Compound & Space group & System & expt. & Functional & Remark & Result \\
\hline
MnS & Fm-3m & - & ordered moment 4.54 μB (for Mn, at 4.2 K, by neutron diffraction) & DFT (PBE) & not the ground state & density of states within about 0.2 eV of the Fermi level 0.618 states/eV per atom; mean Fermi velocity 5.797 10⁵ m/s; spin polarisation near the Fermi level -20.94 %; largest spin moment on one atom 3.756 μB \\
MgAgN(010) surface & #62 & 7.1 Å film & - & RPBE & doubtful & density of states within about 0.2 eV of the Fermi level 0.197 states/eV per atom \\